Simulation summary

We ran optB86b-vdW on epsilon-Cu$_3$Sn in Cmcm and found that its ΔH$_f$ is 0.0 eV/atom. When Cu3Sn (phase not stated) is measured, the formation enthalpy is -8 kcal/mol, or -0.087 eV/atom (298 K).
We ran DFT-r2SCAN on CsGdZnTe$_3$ in Cmcm and found that its ΔH$_f$ is -1.3 eV/atom.
When Hg$_3$AsS$_4$Cl in P6$_3$mc is calculated with HSEsol, the ΔH$_f$ is -0.3 eV/atom.
We ran revPBE on 2-MnP$_4$ in P$\bar{1}$ and found that its ΔH$_f$ is -0.3 eV/atom.
We ran MS2 on BiTeCl in P6$_3$mc and found that its ΔH$_f$ is -0.6 eV/atom. When BiTeCl (P63mc) is measured, the formation enthalpy is -0.571 eV per atom (give or take 0.023, at 298 K, from vapour pressures).
When R-phase BiFeO$_3$ is calculated with PBE+U, the ΔH$_f$ is -1.6 eV/atom.
We ran vdW-DF3-opt2 on SrFe$_2$As$_2$ in I4/mmm and found that its ΔH$_f$ is -0.6 eV/atom.
When pyrochlore Y2Ti2O7 in Fd-3m is calculated with PBE0, the ΔH$_f$ is -3.5 eV/atom. When it is measured, the formation enthalpy is -3870 kJ/mol (powder, 298.15 K, oxide melt solution calorimetry).
We ran rev-vdW-DF2 on BaAg$_2$SnS$_4$ in I222 and found that its ΔH$_f$ is -0.8 eV/atom.
We ran HSEsol on 3R-ZrCl$_2$ in R3m and found that its ΔH$_f$ is -1.9 eV/atom. Experiment gives ZrCl2 (phase not stated) a formation enthalpy of -120 kcal/mol (single crystal, 298.15 K).
When Zn2Te3O8 in C2/c is calculated with r2SCAN+D3, the ΔH$_f$ is -1.3 eV/atom. Experiment gives it a formation enthalpy of -1722 kJ/mol, or -1.373 eV/atom (powder, 298.15 K, acid-solution calorimetry in 5 N HCl).
When ZnCo$_2$O$_4$ in Fd$\bar{3}$m is calculated with revTPSS, the ΔH$_f$ is -1.2 eV/atom.
We ran DFT-HSE06 on trigonal Cs$_3$Bi$_2$Br$_9$ and found that its ΔH$_f$ is -1.4 eV/atom.
We ran revPBE+D3 on YCd$_4$O(BO$_3$)$_3$ in Cm and found that its ΔH$_f$ is -2.0 eV/atom.
When cubic BaTiO$_3$ is calculated with vdW-DF2, the ΔH$_f$ is -3.4 eV/atom. In experiments on BaTiO3 (P4mm), the formation enthalpy is -1659.8 kJ/mol (298 K).
We ran revTPSS on gamma TiAl and found that its ΔH$_f$ is -0.4 eV/atom. Experimentally, TiAl (P4/mmm) has a formation enthalpy of -72.7 kJ/mol, or -0.377 eV per atom.
We ran rVV10 on braunite (Mn$_7$SiO$_{12}$) and found that its ΔH$_f$ is -2.0 eV/atom. Measurements on Mn7SiO12 (I41/acd) find a formation enthalpy of -4260 kJ/mol, or -2.2076 eV/atom (braunite, 298.15 K).
When YAu$_3$ in Pmmn is calculated with vdW-DF3-opt2, the ΔH$_f$ is -0.8 eV/atom.
We ran optB88-vdW on ZrSeS in P3m1 and found that its ΔH$_f$ is -1.5 eV/atom.
We ran PBE0 on GdPd3 in Pm-3m and found that its ΔH$_f$ is -1.0 eV/atom. When it is measured, the formation enthalpy is -319 kJ/mol, or -0.826 eV/atom (powder, direct synthesis calorimetry).
When skutterudite LaOs$_4$Sb$_{12}$ is calculated with PBE0, the ΔH$_f$ is -0.3 eV/atom.
When holmium orthoferrite (HoFeO$_3$) is calculated with BLYP, the ΔH$_f$ is -2.5 eV/atom. When it is measured, the formation enthalpy is -1364 kJ/mol (298.15 K, solid-state electrochemical cells and DSC).
We ran r2SCAN+rVV10, corrected for spin-orbit coupling on Cd4As2I3 in Pa-3 and found that its ΔH$_f$ is -0.4 eV/atom.
We ran r2SCAN+rVV10 on CaCl2-type CaBr$_2$ and found that its ΔH$_f$ is -2.3 eV/atom. Measurements on it find a formation enthalpy of -682.8 kJ/mol.
We ran revTPSS on CoPdO$_2$ delafossite and found that its ΔH$_f$ is -0.8 eV/atom.
When kagome CsTi$_3$Bi$_5$ is calculated with RPBE, the ΔH$_f$ is -0.3 eV/atom.
When spinel MnFe$_2$O$_4$ is calculated with r2SCAN+D3 (remark: D3 may have made this false), the ΔH$_f$ is -1.8 eV/atom. Experiment gives MnFe2O4 (Fd-3m) a formation enthalpy of -1226 kJ/mol (cubic, 298 K).
When half-Heusler LuPtBi is calculated with r2SCAN, corrected for spin-orbit coupling, the ΔH$_f$ is -1.0 eV/atom.
We ran SCAN on γ-CsPbI$_3$ in Pnma and found that its ΔH$_f$ is -1.1 eV/atom. As measured, it has a formation enthalpy of -538.9 kJ/mol (solution calorimetry in DMSO).
We ran vdW-DF2 on tetragonal BiOCl and found that its ΔH$_f$ is -1.5 eV/atom. In the lab, it shows a formation enthalpy of -369 kJ/mol (tetragonal).
When Pt$_2$Si in I4/mmm is calculated with optB86b-vdW, the ΔH$_f$ is -0.7 eV/atom. As measured, Pt2Si (I4/mmm) has a formation enthalpy of -190 kJ/mol (298.15 K, calorimetry).
We ran revPBE+D3 on YNiC$_2$ in Amm2 and found that its ΔH$_f$ is -0.4 eV/atom.